LaY3Rh3PtSbTe3 (space group Amm2), temperature: 300 | Boltzmann equation in r2SCAN | mean lattice thermal conductivity at 300 K by the Boltzmann equation in r2SCAN: 1.71 W/(m K) | lattice thermal conductivity in its worst direction at 300 K by the Boltzmann equation in r2SCAN: 1.49 W/(m K) | ratio of the best direction's lattice thermal conductivity to the worst's at 300 K by the Boltzmann equation in r2SCAN: 1.35 | mean width of the phonons, as a share of their frequency, at 300 K by the Boltzmann equation in r2SCAN: 1.40 % | share of the lattice thermal conductivity that is tunnelling between modes at 300 K by the Boltzmann equation in r2SCAN: 8.30 %
SnMoO2S2 (space group P3m1, #156), temperature: 300 | Boltzmann equation in r2SCAN+rVV10 | mean lattice thermal conductivity at 300 K by the Boltzmann equation in r2SCAN: 45.99 W/(m K) | lattice thermal conductivity in r2SCAN with dispersion forces at 300 K in the worst direction: 1.77 W/(m K) | ratio of the best direction's lattice thermal conductivity to the worst's at 300 K by the Boltzmann equation in r2SCAN: 38.54 | mean width of the phonons, as a share of their frequency, in r2SCAN with dispersion forces at 300 K: 0.6 % | share of the lattice thermal conductivity that is tunnelling between modes at 300 K by the Boltzmann equation in r2SCAN: 0.00 %
alumotantite (aluminum orthotantalate), temperature: 300 | Boltzmann equation in r2SCAN | mean lattice thermal conductivity at 300 K by the Boltzmann equation in r2SCAN: 11.19 W/(m K) | lattice thermal conductivity in its worst direction at 300 K by the Boltzmann equation in r2SCAN: 6.91 W/(m K) | ratio of the best direction's lattice thermal conductivity to the worst's at 300 K by the Boltzmann equation in r2SCAN: 2.03 | mean width of the phonons, as a share of their frequency, at 300 K by the Boltzmann equation in r2SCAN: 1.20 % | share of the lattice thermal conductivity that is tunnelling between modes at 300 K by the Boltzmann equation in r2SCAN: 6.00 % [lab value: AlTaO4 (C2/m): thermal conductivity 3.9 W/(m K) (polycrystal, 94.5% dense, 298 K, laser flash with DSC heat capacity)]
stannite Cu2ZnSiTe4, temperature: 300 | Boltzmann equation in r2SCAN | mean lattice thermal conductivity at 300 K by the Boltzmann equation in r2SCAN: 8.60 W/(m K) | lattice thermal conductivity in its worst direction at 300 K by the Boltzmann equation in r2SCAN: 7.35 W/(m K) | ratio of the best direction's lattice thermal conductivity to the worst's at 300 K by the Boltzmann equation in r2SCAN: 1.25 | mean width of the phonons, as a share of their frequency, at 300 K by the Boltzmann equation in r2SCAN: 1.01 % | share of the lattice thermal conductivity that is tunnelling between modes at 300 K by the Boltzmann equation in r2SCAN: 1.03 %
CaAs2O6 (space group P-31m, #162), temperature: 300 | Boltzmann equation in r2SCAN | mean lattice thermal conductivity at 300 K by the Boltzmann equation in r2SCAN: 17.08 W/(m K) | lattice thermal conductivity in its worst direction at 300 K by the Boltzmann equation in r2SCAN: 7.79 W/(m K) | ratio of the best direction's lattice thermal conductivity to the worst's at 300 K by the Boltzmann equation in r2SCAN: 2.79 | mean width of the phonons, as a share of their frequency, at 300 K by the Boltzmann equation in r2SCAN: 0.90 % | share of the lattice thermal conductivity that is tunnelling between modes at 300 K by the Boltzmann equation in r2SCAN: 2.00 %
ZnGa3ON3 (space group R3m, #160), temperature: 300, grain: 20 | Boltzmann equation in r2SCAN | mean lattice thermal conductivity at 300 K by the Boltzmann equation in r2SCAN: 59.24 W/(m K) | lattice thermal conductivity in its worst direction at 300 K by the Boltzmann equation in r2SCAN: 46.43 W/(m K) | ratio of the best direction's lattice thermal conductivity to the worst's at 300 K by the Boltzmann equation in r2SCAN: 1.41 | mean width of the phonons, as a share of their frequency, at 300 K by the Boltzmann equation in r2SCAN: 0.55 % | share of the lattice thermal conductivity that is tunnelling between modes at 300 K by the Boltzmann equation in r2SCAN: 1.29 % | mean lattice thermal conductivity in r2SCAN at 300 K in grains of 20 nm: 11.3 W/(m K)
Cu2WTe4 (space group I-42m, #121), temperature: 300 | Boltzmann equation in r2SCAN+rVV10 | mean lattice thermal conductivity at 300 K by the Boltzmann equation in r2SCAN: 3.51 W/(m K) | lattice thermal conductivity in r2SCAN with dispersion forces at 300 K in the worst direction: 1.34 W/(m K) | ratio of the best direction's lattice thermal conductivity to the worst's at 300 K by the Boltzmann equation in r2SCAN: 3.43 | mean width of the phonons, as a share of their frequency, in r2SCAN with dispersion forces at 300 K: 0.9 % | share of the lattice thermal conductivity that is tunnelling between modes at 300 K by the Boltzmann equation in r2SCAN: 1.24 %
Li8ZrW6N12 (space group C2/m, #12), temperature: 300 | Boltzmann equation in r2SCAN | mean lattice thermal conductivity at 300 K by the Boltzmann equation in r2SCAN: 32.39 W/(m K) | lattice thermal conductivity in r2SCAN at 300 K in the worst direction: 5.66 W/(m K) | ratio of the lattice thermal conductivity in r2SCAN at 300 K in the best direction to that in the worst: 8.4 | mean width of the phonons, as a share of their frequency, in r2SCAN at 300 K: 0.5 %
ZnAl2GeN4 (space group Pmn21), temperature: 300, grain: 20 | Boltzmann equation in r2SCAN | mean lattice thermal conductivity at 300 K by the Boltzmann equation in r2SCAN: 70.55 W/(m K) | lattice thermal conductivity in its worst direction at 300 K by the Boltzmann equation in r2SCAN: 62.03 W/(m K) | ratio of the best direction's lattice thermal conductivity to the worst's at 300 K by the Boltzmann equation in r2SCAN: 1.21 | mean width of the phonons, as a share of their frequency, at 300 K by the Boltzmann equation in r2SCAN: 0.44 % | share of the lattice thermal conductivity that is tunnelling between modes at 300 K by the Boltzmann equation in r2SCAN: 0.22 % | mean lattice thermal conductivity in r2SCAN at 300 K in grains of 20 nm: 7.3 W/(m K)
La2Si2P5H (space group P21), temperature: 300 | Boltzmann equation in r2SCAN | mean lattice thermal conductivity at 300 K by the Boltzmann equation in r2SCAN: 5.69 W/(m K) | lattice thermal conductivity in r2SCAN at 300 K in the worst direction: 2.94 W/(m K) | ratio of the lattice thermal conductivity in r2SCAN at 300 K in the best direction to that in the worst: 2.8 | mean width of the phonons, as a share of their frequency, in r2SCAN at 300 K: 1.0 % | share of the lattice thermal conductivity that is tunnelling between modes at 300 K by the Boltzmann equation in r2SCAN: 3.26 %
K7Pd6Se12I (space group R3m), temperature: 300 | Boltzmann equation in r2SCAN | mean lattice thermal conductivity at 300 K by the Boltzmann equation in r2SCAN: 0.58 W/(m K) | lattice thermal conductivity in its worst direction at 300 K by the Boltzmann equation in r2SCAN: 0.56 W/(m K) | ratio of the best direction's lattice thermal conductivity to the worst's at 300 K by the Boltzmann equation in r2SCAN: 1.05 | mean width of the phonons, as a share of their frequency, in r2SCAN at 300 K: 3.8 % | share of the lattice thermal conductivity that is tunnelling between modes in r2SCAN at 300 K: 28 %
vanadium(II) oxide (VO) (space group Pmmn, #59), temperature: 300, grain: 20 | Boltzmann equation in r2SCAN (remark: without scattering by spins) | mean lattice thermal conductivity at 300 K by the Boltzmann equation in r2SCAN: 48.05 W/(m K) | lattice thermal conductivity in its worst direction at 300 K by the Boltzmann equation in r2SCAN: 37.41 W/(m K) | ratio of the best direction's lattice thermal conductivity to the worst's at 300 K by the Boltzmann equation in r2SCAN: 1.54 | mean lattice thermal conductivity in r2SCAN at 300 K in grains of 20 nm: 15.2 W/(m K)
KScS2 (space group R-3m, #166), temperature: 300, grain: 20 | Boltzmann equation in r2SCAN+rVV10 | mean lattice thermal conductivity at 300 K by the Boltzmann equation in r2SCAN: 6.85 W/(m K) | lattice thermal conductivity in its worst direction at 300 K by the Boltzmann equation in r2SCAN: 4.82 W/(m K) | ratio of the best direction's lattice thermal conductivity to the worst's at 300 K by the Boltzmann equation in r2SCAN: 1.63 | mean width of the phonons, as a share of their frequency, at 300 K by the Boltzmann equation in r2SCAN: 1.27 % | share of the lattice thermal conductivity that is tunnelling between modes at 300 K by the Boltzmann equation in r2SCAN: 1.95 % | mean lattice thermal conductivity in r2SCAN with dispersion forces at 300 K in grains of 20 nm: 3.6 W/(m K)
calcite-type scandium orthoborate, temperature: 300 | Boltzmann equation in r2SCAN | mean lattice thermal conductivity at 300 K by the Boltzmann equation in r2SCAN: 17.96 W/(m K) | lattice thermal conductivity in its worst direction at 300 K by the Boltzmann equation in r2SCAN: 17.17 W/(m K) | ratio of the best direction's lattice thermal conductivity to the worst's at 300 K by the Boltzmann equation in r2SCAN: 1.07 | mean width of the phonons, as a share of their frequency, at 300 K by the Boltzmann equation in r2SCAN: 1.09 % | share of the lattice thermal conductivity that is tunnelling between modes at 300 K by the Boltzmann equation in r2SCAN: 2.30 % [lab value: thermal conductivity 23 W/(m K) (along c, 300 K, absolute steady-state longitudinal heat flow)]
KYMg2Se4 (space group P-3m1, #164), temperature: 300 | Boltzmann equation in r2SCAN | mean lattice thermal conductivity at 300 K by the Boltzmann equation in r2SCAN: 6.50 W/(m K) | lattice thermal conductivity in r2SCAN at 300 K in the worst direction: 2.51 W/(m K) | ratio of the lattice thermal conductivity in r2SCAN at 300 K in the best direction to that in the worst: 3.4 | mean width of the phonons, as a share of their frequency, in r2SCAN at 300 K: 1.1 % | share of the lattice thermal conductivity that is tunnelling between modes at 300 K by the Boltzmann equation in r2SCAN: 2.00 %
half-Heusler ZrPtPb, temperature: 300 | Boltzmann equation in r2SCAN | mean lattice thermal conductivity at 300 K by the Boltzmann equation in r2SCAN: 10.84 W/(m K) | lattice thermal conductivity in its worst direction at 300 K by the Boltzmann equation in r2SCAN: 10.84 W/(m K) | ratio of the best direction's lattice thermal conductivity to the worst's at 300 K by the Boltzmann equation in r2SCAN: 1.00 | mean width of the phonons, as a share of their frequency, at 300 K by the Boltzmann equation in r2SCAN: 0.60 % | share of the lattice thermal conductivity that is tunnelling between modes at 300 K by the Boltzmann equation in r2SCAN: 0.35 %
Zn2AuInTe4 (space group Pc, #7), temperature: 300 | Boltzmann equation in r2SCAN+rVV10 | mean lattice thermal conductivity at 300 K by the Boltzmann equation in r2SCAN: 0.84 W/(m K) | lattice thermal conductivity in its worst direction at 300 K by the Boltzmann equation in r2SCAN: 0.74 W/(m K) | ratio of the best direction's lattice thermal conductivity to the worst's at 300 K by the Boltzmann equation in r2SCAN: 1.30 | mean width of the phonons, as a share of their frequency, at 300 K by the Boltzmann equation in r2SCAN: 4.74 % | share of the lattice thermal conductivity that is tunnelling between modes at 300 K by the Boltzmann equation in r2SCAN: 14.04 %
germanium ditelluride (GeTe2) (space group I41/acd, #142), temperature: 300 | Boltzmann equation in r2SCAN | mean lattice thermal conductivity at 300 K by the Boltzmann equation in r2SCAN: 0.25 W/(m K) | lattice thermal conductivity in its worst direction at 300 K by the Boltzmann equation in r2SCAN: 0.23 W/(m K) | ratio of the best direction's lattice thermal conductivity to the worst's at 300 K by the Boltzmann equation in r2SCAN: 1.29 | mean width of the phonons, as a share of their frequency, in r2SCAN at 300 K: 2.7 % | share of the lattice thermal conductivity that is tunnelling between modes in r2SCAN at 300 K: 42 %
CuB3S4 (space group C2/m, #12), temperature: 300 | Boltzmann equation in r2SCAN | mean lattice thermal conductivity at 300 K by the Boltzmann equation in r2SCAN: 4.00 W/(m K) | lattice thermal conductivity in r2SCAN at 300 K in the worst direction: 1.77 W/(m K) | ratio of the lattice thermal conductivity in r2SCAN at 300 K in the best direction to that in the worst: 3.9 | mean width of the phonons, as a share of their frequency, in r2SCAN at 300 K: 4.4 % | share of the lattice thermal conductivity that is tunnelling between modes at 300 K by the Boltzmann equation in r2SCAN: 8.63 %
Al2SiO5 (space group Pnnm, #58), temperature: 300, grain: 20 | Boltzmann equation in r2SCAN | mean lattice thermal conductivity at 300 K by the Boltzmann equation in r2SCAN: 11.22 W/(m K) | lattice thermal conductivity in its worst direction at 300 K by the Boltzmann equation in r2SCAN: 7.43 W/(m K) | ratio of the best direction's lattice thermal conductivity to the worst's at 300 K by the Boltzmann equation in r2SCAN: 1.94 | mean width of the phonons, as a share of their frequency, at 300 K by the Boltzmann equation in r2SCAN: 1.81 % | share of the lattice thermal conductivity that is tunnelling between modes at 300 K by the Boltzmann equation in r2SCAN: 7.31 % | mean lattice thermal conductivity in r2SCAN at 300 K in grains of 20 nm: 4.4 W/(m K) [lab value: thermal conductivity 11 W/(m K) (andalusite, 273 K)]
barium aluminum niobate (Ba2AlNbO6) (space group Fm-3m, #225), temperature: 300, grain: 20 | Boltzmann equation in r2SCAN | mean lattice thermal conductivity at 300 K by the Boltzmann equation in r2SCAN: 8.66 W/(m K) | lattice thermal conductivity in its worst direction at 300 K by the Boltzmann equation in r2SCAN: 8.66 W/(m K) | ratio of the best direction's lattice thermal conductivity to the worst's at 300 K by the Boltzmann equation in r2SCAN: 1.00 | mean width of the phonons, as a share of their frequency, at 300 K by the Boltzmann equation in r2SCAN: 1.94 % | share of the lattice thermal conductivity that is tunnelling between modes at 300 K by the Boltzmann equation in r2SCAN: 5.80 % | mean lattice thermal conductivity in r2SCAN at 300 K in grains of 20 nm: 3.7 W/(m K)
aluminium antimonate (AlSbO4) (space group Cmmm, #65), temperature: 300, grain: 20 | Boltzmann equation in r2SCAN | mean lattice thermal conductivity at 300 K by the Boltzmann equation in r2SCAN: 44.89 W/(m K) | lattice thermal conductivity in its worst direction at 300 K by the Boltzmann equation in r2SCAN: 28.44 W/(m K) | ratio of the best direction's lattice thermal conductivity to the worst's at 300 K by the Boltzmann equation in r2SCAN: 2.06 | mean width of the phonons, as a share of their frequency, at 300 K by the Boltzmann equation in r2SCAN: 0.70 % | share of the lattice thermal conductivity that is tunnelling between modes at 300 K by the Boltzmann equation in r2SCAN: 1.00 % | mean lattice thermal conductivity in r2SCAN at 300 K in grains of 20 nm: 12.6 W/(m K)
NaTmO2 (space group R-3m), temperature: 300 | Boltzmann equation in r2SCAN | mean lattice thermal conductivity at 300 K by the Boltzmann equation in r2SCAN: 11.11 W/(m K) | lattice thermal conductivity in r2SCAN at 300 K in the worst direction: 4.90 W/(m K) | ratio of the best direction's lattice thermal conductivity to the worst's at 300 K by the Boltzmann equation in r2SCAN: 2.91 | mean width of the phonons, as a share of their frequency, at 300 K by the Boltzmann equation in r2SCAN: 2.28 % | share of the lattice thermal conductivity that is tunnelling between modes at 300 K by the Boltzmann equation in r2SCAN: 1.58 %
ScSiTe3 (space group R-3, #148), temperature: 300 | Boltzmann equation in r2SCAN+rVV10 | mean lattice thermal conductivity at 300 K by the Boltzmann equation in r2SCAN: 4.72 W/(m K) | lattice thermal conductivity in its worst direction at 300 K by the Boltzmann equation in r2SCAN: 1.12 W/(m K) | ratio of the best direction's lattice thermal conductivity to the worst's at 300 K by the Boltzmann equation in r2SCAN: 5.80 | mean width of the phonons, as a share of their frequency, at 300 K by the Boltzmann equation in r2SCAN: 1.02 % | share of the lattice thermal conductivity that is tunnelling between modes at 300 K by the Boltzmann equation in r2SCAN: 1.66 %
LiScS2 (space group P3m1, #156), temperature: 300, grain: 20 | Boltzmann equation in r2SCAN+rVV10 | mean lattice thermal conductivity at 300 K by the Boltzmann equation in r2SCAN: 12.56 W/(m K) | lattice thermal conductivity in its worst direction at 300 K by the Boltzmann equation in r2SCAN: 6.43 W/(m K) | ratio of the best direction's lattice thermal conductivity to the worst's at 300 K by the Boltzmann equation in r2SCAN: 2.43 | mean width of the phonons, as a share of their frequency, at 300 K by the Boltzmann equation in r2SCAN: 1.34 % | share of the lattice thermal conductivity that is tunnelling between modes at 300 K by the Boltzmann equation in r2SCAN: 1.03 % | mean lattice thermal conductivity in r2SCAN with dispersion forces at 300 K in grains of 20 nm: 4.7 W/(m K)
CsRb2TlNd4Te8 (space group C2/m, #12), temperature: 300 | Boltzmann equation in r2SCAN+rVV10 | mean lattice thermal conductivity at 300 K by the Boltzmann equation in r2SCAN: 0.67 W/(m K) | lattice thermal conductivity in its worst direction at 300 K by the Boltzmann equation in r2SCAN: 0.55 W/(m K) | ratio of the best direction's lattice thermal conductivity to the worst's at 300 K by the Boltzmann equation in r2SCAN: 1.39 | mean width of the phonons, as a share of their frequency, in r2SCAN with dispersion forces at 300 K: 4.9 % | share of the lattice thermal conductivity that is tunnelling between modes at 300 K by the Boltzmann equation in r2SCAN: 27.83 %
Zn2AuAlTe4 (space group Pmn21, #31), temperature: 300 | Boltzmann equation in r2SCAN+rVV10 | mean lattice thermal conductivity at 300 K by the Boltzmann equation in r2SCAN: 1.24 W/(m K) | lattice thermal conductivity in its worst direction at 300 K by the Boltzmann equation in r2SCAN: 1.03 W/(m K) | ratio of the best direction's lattice thermal conductivity to the worst's at 300 K by the Boltzmann equation in r2SCAN: 1.34 | mean width of the phonons, as a share of their frequency, at 300 K by the Boltzmann equation in r2SCAN: 3.23 % | share of the lattice thermal conductivity that is tunnelling between modes at 300 K by the Boltzmann equation in r2SCAN: 8.42 %
Zn3GaSbTe3 (space group Pmm2), temperature: 300, grain: 50 | Boltzmann equation in r2SCAN+rVV10 | mean lattice thermal conductivity at 300 K by the Boltzmann equation in r2SCAN: 13.20 W/(m K) | lattice thermal conductivity in its worst direction at 300 K by the Boltzmann equation in r2SCAN: 12.13 W/(m K) | ratio of the best direction's lattice thermal conductivity to the worst's at 300 K by the Boltzmann equation in r2SCAN: 1.18 | mean width of the phonons, as a share of their frequency, at 300 K by the Boltzmann equation in r2SCAN: 0.93 % | share of the lattice thermal conductivity that is tunnelling between modes at 300 K by the Boltzmann equation in r2SCAN: 0.70 % | mean lattice thermal conductivity in r2SCAN with dispersion forces at 300 K in grains of 50 nm: 4.1 W/(m K)
Al2SeO6 (space group P42/mnm, #136), temperature: 300, grain: 20 | Boltzmann equation in r2SCAN | mean lattice thermal conductivity at 300 K by the Boltzmann equation in r2SCAN: 37.83 W/(m K) | lattice thermal conductivity in its worst direction at 300 K by the Boltzmann equation in r2SCAN: 35.69 W/(m K) | ratio of the best direction's lattice thermal conductivity to the worst's at 300 K by the Boltzmann equation in r2SCAN: 1.18 | mean width of the phonons, as a share of their frequency, at 300 K by the Boltzmann equation in r2SCAN: 0.62 % | share of the lattice thermal conductivity that is tunnelling between modes at 300 K by the Boltzmann equation in r2SCAN: 1.45 % | mean lattice thermal conductivity in r2SCAN at 300 K in grains of 20 nm: 11.3 W/(m K)
γ-dimagnesium silicate, temperature: 300 | Boltzmann equation in r2SCAN | mean lattice thermal conductivity at 300 K by the Boltzmann equation in r2SCAN: 33.36 W/(m K) | lattice thermal conductivity in its worst direction at 300 K by the Boltzmann equation in r2SCAN: 33.36 W/(m K) | ratio of the best direction's lattice thermal conductivity to the worst's at 300 K by the Boltzmann equation in r2SCAN: 1.00 | mean width of the phonons, as a share of their frequency, at 300 K by the Boltzmann equation in r2SCAN: 0.79 % | share of the lattice thermal conductivity that is tunnelling between modes at 300 K by the Boltzmann equation in r2SCAN: 1.94 % [lab value: Mg2SiO4 (forsterite, Pnma): thermal conductivity 5.12 W/(m K) (average over directions)]
CuCdPtTiO6 (space group P2221, #17), temperature: 300 | Boltzmann equation in r2SCAN+rVV10 (remark: without scattering by spins) | mean lattice thermal conductivity at 300 K by the Boltzmann equation in r2SCAN: 6.13 W/(m K) | lattice thermal conductivity in r2SCAN with dispersion forces at 300 K in the worst direction: 4.04 W/(m K) | ratio of the lattice thermal conductivity in r2SCAN with dispersion forces at 300 K in the best direction to that in the worst: 2
GaAl4N5 (space group R3m, #160), temperature: 300, grain: 20 | Boltzmann equation in r2SCAN | mean lattice thermal conductivity at 300 K by the Boltzmann equation in r2SCAN: 148.85 W/(m K) | lattice thermal conductivity in its worst direction at 300 K by the Boltzmann equation in r2SCAN: 64.76 W/(m K) | ratio of the best direction's lattice thermal conductivity to the worst's at 300 K by the Boltzmann equation in r2SCAN: 2.95 | mean width of the phonons, as a share of their frequency, at 300 K by the Boltzmann equation in r2SCAN: 0.22 % | share of the lattice thermal conductivity that is tunnelling between modes at 300 K by the Boltzmann equation in r2SCAN: 0.09 % | mean lattice thermal conductivity in r2SCAN at 300 K in grains of 20 nm: 21.0 W/(m K)